DFT-r2SCAN run on monoclinic AlI3Cl6 (C2/c, #15) finished: atomic volume = 35.1 Å^3/atom [experiment: volume 32.59 Å³/atom (diffraction)]
HSE06 with spin-orbit coupling run on chalcopyrite silver gallium telluride finished: theoretical energy gap = 0.95 eV [experiment: band gap 1.32 eV (chalcopyrite, 300 K)]
DFT-r2SCAN run on tetragonal NdMnO4 (neodymium manganese oxide) (I41/amd, #141) finished: modulus of rigidity = 40 GPa, modulus of elasticity in tension = 110 GPa
DFT-r2SCAN run on monoclinic Ag2GeTe3 (Cc, #9), no spin finished: bulk modulus B = 40 GPa
r²SCAN+rVV10 run on trigonal GaGeS3 (P-31m, #162) finished: bulk modulus B = 39 GPa
DFT-r2SCAN run on monoclinic neodymium(III) arsenate (P21/c, #14) finished: atomic volume = 13.3 Å^3/atom
GW (G0W0 from HSE06) run on orthorhombic AgCdVO4 (silver cadmium vanadium oxide) (Pnma, #62), start: HSE06 finished: theoretical energy gap = 4.09 eV
DFT-r2SCAN run on Ho5Tl3 (I4/mcm), (310) surface finished: surface energy σ = 1.12 J/m2
DFT-r2SCAN run on tetragonal NaZnP (sodium zinc phosphide) (P4/nmm, #129), (001) facet finished: VBM depth below vacuum = 2.40 eV
r²SCAN+U run on NaMnCrF6 (P321) finished: volumetric mass density = 3.49 g/cc, formation energy with respect to competing phases = -13 meV/atom [experiment: density 3.52 g/cm³ (single crystal)]
DD-r²SCANH with spin-orbit coupling run on monoclinic Ag2Ga2Te3S (C2, #5) finished: theoretical energy gap = 1.42 eV
DFT-r2SCAN run on BaIr2 (P6/mmm) finished: magnetisation μ0M = 0.00 T, magnitude of the spin polarisation P at the Fermi energy = 0.00 %
r²SCANh run on Ag8Cd3Zn12BeGa8S32 (P1) finished: E_f = -0.83 eV atom⁻¹
DFT-r2SCAN run on trigonal Cu5S4 (copper sulfide) (P3m1, #156), (0001) facet finished: surface energy σ = 0.37 J/m2
r²SCANh run on Ba2HfS4 (I4/mmm) finished: E_f = -2.28 eV atom⁻¹
DFT-r2SCAN run on orthorhombic LiGe3P3 (Pbam, #55) finished: modulus of rigidity = 24 GPa, modulus of elasticity in tension = 59 GPa
DFT-r2SCAN run on Sc2MgGe2 (P4/mbm), (310) surface finished: vacuum work function = 3.84 eV
an optimally tuned hybrid run on Sc3AlO6 (R-3) finished: theoretical energy gap = 7.25 eV
r²SCAN, from the Fermi surface run on Sc5MnRh6 (Immm) finished: ⟨ωp⟩ = 3.96 eV
an optimally tuned hybrid with spin-orbit coupling run on SrBi2O6 (P-31m) finished: theoretical energy gap = 3.51 eV [experiment: optical gap 2.0 eV (diffuse reflectance)]
the study of doping limits (r²SCAN, against HSE06's band edges) run on tetragonal MgCdSi2P4 (I-4, #82) finished: n-type doping limit below the conduction band minimum = -0.21 eV, E_pin(p-type) − E_VBM = 0.25 eV, doping limit (lesser of n-type and p-type) = -0.21 eV
HSE06 with spin-orbit coupling where it matters, over all directions run on γ-C2S (Pnma, #62) finished: electron effective mass = 0.57 m_0
DFT-r2SCAN run on orthorhombic LiNiAsO4 (Pnma, #62), V_O^{×} finished: M_tot(with vacancy) − M_tot(pristine) = 0.00 Bohr magnetons
DFT-r2SCAN run on cubic Dy3Au3P4 (dysprosium gold phosphide) (I-43d, #220) (remark: 4f levels left out) finished: theoretical energy gap = 1.25 eV